DFT results

- MgTiO3 (space group Cm): DFT (PBEsol) V/N 9.8 Å3/atom [expt.: MgTiO3 (R-3): volume = 10.25 Å³/atom (diffraction)]
- In4Se3S (space group Cm): PET-OMat-S+D3(BJ) (machine-learned potential) V/N 28.5 Å3/atom
- ThAu2Al2 (space group P4/nmm): TPSS V/N 20.1 Å3/atom
- Sc3NSe3 (space group #189): DFT (PBEsol) V/N 19.4 Å3/atom
- CoPd (space group #187), -2.4% strain applied along the [11-20] axis: PET-OMat-S (machine-learned potential) V/N 13.2 Å3/atom
- yttrium (Y) (space group #229), at p = 6 GPa: DFT (PBE) V/N 29.1 Å3/atom [expt.: Y (P63/mmc) at ambient pressure: volume = 33.79 Å³/atom (diffraction)]
- W2CoAl5 (space group P4/mmm): AM05 V/N 14.2 Å3/atom
- CaPbTi2O6 (space group #123): DFT (PBE) V/N 12.1 Å3/atom
- Cs2Cd2Cl3I3 (space group #115): PET-OMAD-S (machine-learned potential) V/N 34.8 Å3/atom
- SiGe (space group R-3m), -0.75% biaxial strain in the (0001) plane: DFT (PBEsol) V/N 21.2 Å3/atom
- GeSiCSn (space group #156): SevenNet-l3i5 (machine-learned potential) V/N 18.5 Å3/atom
- Ge2C3 (space group R3m): GFN1-xTB (tight binding) V/N 11.4 Å3/atom
- Ga3AsBi2 (space group #44): MACE-MPA-0 (machine-learned potential) V/N 29.5 Å3/atom
- YScInN3 (space group #12), at p = 12 GPa: r2SCAN meta-GGA V/N 12.3 Å3/atom
- GaTa (space group #65), -1.5% strain applied along the [010] axis: DFT-LDA V/N 15.7 Å3/atom
- LiNiAl2 (space group #225): optB88-vdW V/N 12.7 Å3/atom
- KNaBeF4 (space group P63): SevenNet-0 (machine-learned potential) V/N 16.0 Å3/atom
- GaAl5As6 (space group Cm): r2SCAN meta-GGA V/N 22.9 Å3/atom
- Pt2GeSi (space group Pmma): DFT (PBE) V/N 15.6 Å3/atom
- HfWN2 (space group #187), at p = 4 GPa: SevenNet-0 (machine-learned potential) V/N 10.2 Å3/atom
- Cu (space group Fm-3m): DFT (PBE) V/N 11.9 Å3/atom [expt.: volume = 11.81 Å³/atom (diffraction)]
- C15 ZrV2: PET-OMAD-S (machine-learned potential) V/N 15.9 Å3/atom [expt.: volume = 17.09 Å³/atom (diffraction)]
- CFTS (Cu2FeSnS4) (space group #121): DFT (PBE) V/N 20.2 Å3/atom [expt.: volume = 19.91 Å³/atom (diffraction)]
- tungsten (W): PET-OMat-S (machine-learned potential) V/N 16.2 Å3/atom [expt.: volume = 15.85 Å³/atom (diffraction)]
- Al2AsSb (space group #160): r2SCAN meta-GGA V/N 26.1 Å3/atom
- GdPtHgMg (space group #216), at p = 4.5 GPa: DFT (PBE) V/N 20.4 Å3/atom
- B2 YAu (space group #221): LAK V/N 24.1 Å3/atom [expt.: volume = 22.54 Å³/atom (diffraction)]
- TlAgI2 (space group P4/mmm): DFT (PBEsol) V/N 30.2 Å3/atom [expt.: TlAgI2 (I4/mcm): volume = 33.30 Å³/atom (diffraction)]
- Li2ZrMoO6 (space group #146): DFT (PBE) V/N 11.0 Å3/atom
- B20 iron monosilicide: DFT-LDA V/N 10.4 Å3/atom
- InF3 (space group Pm-3m): DFT (PBE) V/N 18.3 Å3/atom [expt.: InF3 (R-3c): volume = 15.19 Å³/atom (diffraction)]
- YLuSi2O7 (space group C2), +1% uniaxial strain along [001]: DFT (PBEsol) V/N 12.7 Å3/atom